K<sub>3</sub>SbI (C2/m)
functional: r2SCAN+rVV10
formation energy: -0.9 eV/atom

PaIr<sub>3</sub>B<sub>2</sub> (P6/mmm)
functional: r2SCAN
calculated band gap: 0.0 eV

Li<sub>2</sub>MgOF<sub>2</sub> (I4/mmm)
functional: DD-r2SCANH
calculated band gap: 10.4 eV

CsAl7 (R-3m)
functional: PBE
volume: 25 Å³/atom

Al6C3N2 (R-3m)
functional: r2SCAN
formation energy: -0.7 eV/atom

Pd3ThSe4 (P42/mmc), (001) surface
functional: r2SCAN+rVV10
surface energy: 1.0 J/m2

SmCdSn (Pnma)
functional: r2SCAN
formation energy: -0.6 eV/atom

VCo (P4/mmm)
functional: PBE
formation energy: -0.1 eV/atom

ZnSe:Li (N_Li = 10^17.33 cm⁻³, T<sub>growth</sub> = 1000 °C, anion share = 1)
functional: r2SCAN
log10 of the holes per cm³: 18.12
log10 of the compensating charge per cm³: 15.32
supersaturation: -1.22 eV

Al3Sc with 5% Si for Al
functional: PBE
antiphase boundary energy on the glide plane: 523 mJ/m²
antiphase boundary energy on the cross-slip plane: 383 mJ/m²
change of the lattice constant by the solute: -0.341 %

WTe2 (Pmn21)
functional: r2SCAN+rVV10
exfoliation energy: 20.8 meV/Å²

BP:Be (N_Be = 10^17.3 cm⁻³, T<sub>growth</sub> = 850 °C, anion share = 0.6)
functional: HSE (25% exact exchange, 33% in cubic BN)
acceptor level: 0.0820 eV

La2Rh2In (P4/mbm), (001) surface
functional: RPBE
adsorption energy of N by RPBE: -1.23 eV

ZrPd8 (I4/mmm)
functional: r2SCAN
density: 11.28 g/cm³
energy above competing phases: -20 meV/atom
cohesive energy: 4.72 eV/atom
states at Fermi level: 0.82 per eV per atom

Be2SiO4 (R-3)
functional: DD-r2SCANH
calculated band gap: 10.1 eV
experimental value: band gap = 8.5 eV (single crystal, 300 K, estimate from VUV reflection and luminescence excitation spectra)

Pd<sub>2</sub>Pt<sub>3</sub>Ga (C2/m)
functional: r2SCAN
formation energy: -0.3 eV/atom